DFT results

According to PBEsol, SnSeN₂S [I4̄m2] (+1% uniaxial strain parallel to [110]) has an energy difference ΔE with respect to the unstrained lattice of 0.469 meV/atom and a uniaxial tensile stress (negative in compression) of 1.090 GPa.
At the rigid-ion Morse (force field) level, Si₂GeO₆ [C222] (-1% equibiaxial strain in (001)) shows a volume of 14.8 A^3/atom.
At the HSE06@PBE level, ordered Mg₀.₅Cd₀.₅Se [R3m] shows a theoretical band gap Eg of 2.05 eV.
According to PBE, ordered Hf₀.₅Zr₀.₂₅Ti₀.₂₅N [Cm] (+0.8% equibiaxial strain in (001)) has a theoretical band gap Eg of 0.00 eV.
According to PBE+D3(BJ), NiSbTe4 [P2/m] (+1.6% uniaxial strain along [100]) has a mean density of states in a window of roughly ±0.2 eV centred on EF of 0.597 states/eV per atom.
According to PBEsol, AlGa3N4 [P-43m] (on the lattice of Sc3AlN4) has an electron band mass of 0.12 m₀.
At the revPBE level, Hf₂Al₃C₄ [P6₃/mmc] (same cell size and shape as Ti₂Al₃C₄) shows a mean density of states in a window of roughly ±0.4 eV centred on EF of 0.091 states/eV per atom.
At the Tersoff (force field) level, SiO2 [C2/c] (-1.6% biaxial strain in the (010) plane) shows an energy difference ΔE with respect to the unstrained lattice of 3.058 meV/atom and a ⟨σ∥⟩ (tension positive) of -1.936 GPa.
According to vdW-DF-C09, Sr₂SnZrO₆ [Amm2] (at a pressure of 2 GPa) has a harmonic mean of the directional hole effective masses of 1.335 m₀.
At the PBEsol level, Pb2SnSe3 [P-3m1] (on the lattice of Pb2SnS3) (remark: doubtful) shows a G_Hill of 37.08 GPa, a polycrystalline Young's modulus (Hill) of 96.87 GPa, an elastic modulus C11 of 132.8 GPa, an elastic modulus C12 of 44.46 GPa, an elastic modulus C13 of 72.67 GPa and an elastic modulus C33 of 104.9 GPa.
According to PBE, CsNaPb2F6 [R3] has a bulk modulus K of 32 GPa.
At the LDA level, ThCr2Si2-type BaNi₂As₂ (+0.75% equibiaxial strain in (001)) shows a total DOS at the Fermi energy of 0.732 states/eV per atom, an energy difference ΔE with respect to the unstrained lattice of 0.808 meV/atom and a ⟨σ∥⟩ (tension positive) of 0.865 GPa.
At the r2SCAN level, L10 NiCu (-1.6% equibiaxial strain in (001)) shows a softest optical mode frequency at q = 0 (negative if unstable) of 191.7 cm⁻¹.
According to r2SCAN, Ca₂TiTaO₆ [I4/m] has a mean density of states in a window of roughly ±0.2 eV centred on EF of 0.247 states/eV per atom.
At the r2SCAN level, RuAl₂ [I4/mmm] shows a unit cell dimension a of 3.122 Å, a unit-cell parameter c of 8.438 Å, a ρ_calc of 6.260 g/cm³ and an average nearest-neighbor distance of 2.584 Å. Measurements on RuAl2 (Fddd) find a density of 6.206 g/cm³ (X-ray).
According to LDA, Sc₄InGaN₆ [C2/m] (-4.5% equibiaxial strain in (001)) has a theoretical band gap Eg of 0.85 eV.
According to rev-vdW-DF2, nickel chlorostannate [R3] (same cell size and shape as NiSnBr₆) has an electron band mass of 7.00 m₀.
According to MACE-MPA-0 (machine-learned potential), 4H-Ge [P63/mmc] has a volume of 23.5 A^3/atom. In experiments on Ge (Fd-3m), the volume is 22.64 Å³/atom (298 K, diffraction).
At the MACE-MPA-0 (machine-learned potential) level, NiCuAl₂ [P4mm] shows a softest optical mode frequency at q = 0 (negative if unstable) of 135.0 cm⁻¹.
According to PBE+D4, strontiofluorite (strontium fluoride) (at a pressure of 4 GPa) has a static relative permittivity of 6.4. In experiments on SrF2 (fluorite, Fm-3m) at ambient pressure, the static permittivity is 6.5 (298 K).
At the PBE level, SnZn₄S₅ [I4̄m2] shows a volume of 22.5 A^3/atom.
According to HSE06@PBE, potassium metaantimonate [Pnma] (+2.4% equibiaxial strain in (100)) (remark: doubtful: a single step from semilocal orbitals may not be sound here) has a theoretical band gap Eg of 0.47 eV.
At the PBE level, fcc cobalt shows a volume of 10.9 A^3/atom. Experimentally, Co (Fm-3m) has a volume of 11.13 Å³/atom (diffraction).
According to PBEsol, Hf₃CN₂ [C2/m] (C2/m ordering, 50% unlike pairs) has a heat of formation of -1.69 eV/atom.